When rutile iridium(IV) oxide is calculated with PBE, the volume is 11.0 Å³/atom. Experimentally, it has a volume of 10.68 Å³/atom (diffraction).
When hexagonal close-packed elemental magnesium is calculated with PBEsol, the volume is 22.5 Å³/atom. Experiment gives it a volume of 23.79 Å³/atom (diffraction).
When rocksalt rubidium iodide [No. 225] is calculated with PBEsol, the volume is 48.6 Å³/atom. In the lab, RbI (Fm-3m) shows a volume of 49.21 Å³/atom (diffraction).
We ran TPSS on Al3PAs2 [P3m1] and found that its volume is 22.4 Å³/atom.
When AlBNP [No. 156] (-1% uniaxial strain parallel to [11$\bar{2}$0]) is calculated with PBE, the volume is 11.5 Å³/atom.
When zincblende beryllium monosulfide (-3% uniaxial strain parallel to [111]) is calculated with MS2, the volume is 13.9 Å³/atom.
When B2 MgAg [Pm-3m] (+1.6% biaxial strain in the (110) plane) is calculated with r2SCAN, the volume is 18.4 Å³/atom. In the lab, unstrained MgAg (Pm-3m) shows a volume of 18.00 Å³/atom (diffraction).
When ordered Hf$_{0.75}$Zr$_{0.25}$N [No. 123] is calculated with LDA, the volume is 11.2 Å³/atom.
We ran PBEsol on cubic Laves phase HfW$_{2}$ and found that its volume is 17.9 Å³/atom. Measurements on HfW2 (Fd-3m) find a volume of 18.23 Å³/atom (diffraction).
When CaMg$_{2}$Sb$_{2}$ [No. 164] ((0001) biaxial strain, ε = -1.5%) is calculated with PBEsol+D3(BJ), the volume is 26.0 Å³/atom. Experiment gives unstrained CaMg2Sb2 (P-3m1) a volume of 28.51 Å³/atom (diffraction).
When B11 TiAu [P4/nmm] is calculated with SCAN, the volume is 16.5 Å³/atom. Experimentally, TiAu (Pm-3m) has a volume of 17.23 Å³/atom (diffraction).
When zinc-blende AlP [F-43m] (at 3 GPa) is calculated with GFN1-xTB (tight binding), the volume is 20.7 Å³/atom.
When cubic boron nitride ((110) biaxial strain, ε = -2%) is calculated with PBEsol, the volume is 5.7 Å³/atom. Experiment gives unstrained BN (F-43m) a volume of 5.91 Å³/atom (diffraction).
We ran PET-MAD-S 1.6 (machine-learned potential) on ordered Sr$_{0.75}$Ca$_{0.25}$S [No. 221] and found that its volume is 26.6 Å³/atom.
We ran PBE on D022 titanium trialuminide (-0.8% uniaxial strain parallel to [001]) and found that its volume is 15.8 Å³/atom.
When AlPO$_{4}$ (aluminum orthophosphate) [No. 82] is calculated with LDA, the volume is 13.4 Å³/atom. Measurements on AlPO4 (P3121) find a volume of 12.86 Å³/atom (diffraction).
When Li (metallic lithium) [No. 229] is calculated with rSCAN, the volume is 21.3 Å³/atom. Experimentally, it has a volume of 21.61 Å³/atom (293 K, diffraction).
We ran LDA on CsCl-type YIr and found that its volume is 18.9 Å³/atom. Measurements on it find a volume of 19.65 Å³/atom (diffraction).
We ran PET-MAD-S 1.6 (machine-learned potential) on AlB2N2P [I-4m2] (+2.4% biaxial strain in the (001) plane) and found that its volume is 9.7 Å³/atom.
We ran PET-OMat-S (machine-learned potential) on hexagonal trilithium phosphide ((11$\bar{2}$0) biaxial strain, ε = +0.5%) and found that its volume is 14.7 Å³/atom. In the lab, unstrained Li3P (P63/mmc) shows a volume of 14.63 Å³/atom (167 K, diffraction).
We ran MEAM (force field) on face-centered cubic titanium and found that its volume is 17.4 Å³/atom. In the lab, Ti (P63/mmc) shows a volume of 17.64 Å³/atom (diffraction).
We ran PBE on Hf$_{2}$TiN$_{3}$ [No. 139] and found that its volume is 11.2 Å³/atom.
When hcp yttrium [No. 194] is calculated with MACE-MPA-0 (machine-learned potential), the volume is 32.4 Å³/atom. As measured, Y (P63/mmc) has a volume of 33.18 Å³/atom (diffraction).
When Nb3Sb [Pm-3n] (at 9 GPa) is calculated with MACE-MPA-0 (machine-learned potential), the volume is 18.1 Å³/atom. Experimentally, Nb3Sb (Pm-3n) at ambient pressure has a volume of 18.24 Å³/atom (diffraction).